Calculated properties

When a thin film exposing the (010) face of digallium triselenide (Ga₂Se₃) (approx. thickness 12 Å, Te instead of the outermost Se) is calculated with PBE0@PBE, the calculated direct band gap is 2.742 eV.
We ran DFT (r2SCAN) on rock-salt AgCl in Fm-3m and found that its calculated direct band gap is 3.586 eV. Experimentally, it has a smallest direct gap of 5.15 eV (single crystal, direct transition at zone centre).
We ran DFT-PBEsol on β-TaNO in P21/c and found that its calculated direct band gap is 2.083 eV. Experiment gives it a smallest direct gap of 2.67 eV (powder, optical).
When the (11-20) surface of Hg2Zn3S5 in R3m (7.8 Å film) is calculated with rev-vdW-DF2, the calculated direct band gap is 1.489 eV.
When the (11-20) surface of CdZnO2 in R3m (3.4 Å film) is calculated with PBE+D3(BJ), the calculated direct band gap is 1.780 eV.
We ran HSE06@PBE on the (110) surface plane of stishovite (silicon dioxide) (14.8 Å thick film) and found that its calculated direct band gap is 5.900 eV. Measurements on bulk SiO2 (P42/mnm) find an optical gap of 8.75 eV (single crystal, 290 K, optical absorption threshold).
When PdF2-type magnesium fluoride is calculated with GLLB-SC, the calculated direct band gap is 12.64 eV. As measured, MgF2 (P42/mnm) has a band gap of 12.0 eV.
We ran DFT-PBEsol on the (11-20) surface of GaAl2P3 in P3m1 (9.7 Å film) and found that its calculated direct band gap is 1.096 eV.
We ran PBE+SOC on the (100) surface plane of germanium monotelluride (GeTe) in Pnma, no. 62 (18.0 Å thick film) and found that its calculated direct band gap is 0.664 eV.
When rocksalt yttrium mononitride in Fm3̄m, no. 225 is calculated with hybrid DFT (HSE06), the calculated direct band gap is 1.598 eV. In the lab, YN (Fm-3m) shows a smallest direct gap of 1.45 eV (powder, optical absorption edge).
We ran DFT-PBEsol on the (11-20) surface of PbCdSTe in R3m (8.5 Å film) and found that its calculated direct band gap is 1.772 eV.
When an atomically thin sheet of SnSeS in P1, no. 1 (1 layer thick) is calculated with HSE06@PBE, the calculated direct band gap is 2.134 eV.
When an atomically thin sheet of lead(II) bromide (PbBr₂) in P6₃mc, no. 186 (1 layer thick) is calculated with HSE03, the calculated direct band gap is 3.875 eV. Measurements on bulk PbBr2 (Pnma) find an optical gap of 3.97 eV (8 K, polarized reflectance).
When the (010) surface plane of Al₃AsSb₂ in Imm2, no. 44 (19.1 Å thick film) is calculated with PBE+D3(BJ), the calculated direct band gap is 1.061 eV.
We ran HSE03 on Sc2Ge2S5 in P-3m1 and found that its calculated direct band gap is 1.237 eV.
When cubic aluminum nitride in F4̄3m, no. 216 is calculated with DFT (r2SCAN), the calculated direct band gap is 5.019 eV. When AlN (F-43m) is measured, the smallest direct gap is 5.93 eV (film, spectroscopic ellipsometry).
When the (010) surface plane of PbSn₃O₈ in Cmmm, no. 65 (6.9 Å thick film) is calculated with PBEsol0, the calculated direct band gap is 2.384 eV.
We ran DFT-PBEsol on the (001) surface plane of scheelite-type PWO (12.3 Å thick film) and found that its calculated direct band gap is 3.163 eV. In the lab, bulk PbWO4 (I41/a) shows an optical gap of 3.8 eV (Urbach fit of room-temperature absorption edge).
We ran PBE0@PBE on HfSnO4 in I41/amd and found that its calculated direct band gap is 4.838 eV.
We ran DFT-PBE on anti-K2NiF4-type Ca₄Bi₂O and found that its calculated direct band gap is 1.112 eV.
When an atomically thin sheet of ordered SnS₀.₅Se₁.₅ in P2₁/m, no. 11 (2 ML) is calculated with PBE0@PBE, the calculated direct band gap is 2.245 eV.
We ran RPBE on the (110) surface plane of c-boron nitride (5.1 Å thick film) and found that its calculated direct band gap is 3.364 eV. Measurements on BN (hexagonal (h-BN), P63/mmc) find a smallest direct gap of 6.4 eV (film, 300 K, photocurrent spectroscopy).
We ran DFT (LDA) on the (100) surface plane of ordered InAs₀.₄Sb₀.₆ in I4̄m2, no. 119 (4.6 Å thick film) and found that its calculated direct band gap is 0.811 eV. Experiment gives bulk InAs0.4Sb0.6 (alloy, F-43m) an optical gap of 0.1 eV (298 K, approximate composition of gap minimum; may be raised by Moss-Burstein shift, optical absorption).
When the (10-10) surface of wurtzite CdTe in P63mc (12.1 Å film) is calculated with r2SCAN+D4, the calculated direct band gap is 1.693 eV. When CdTe (P63mc) is measured, the band gap is 1.47 eV (film, UV-Vis absorption).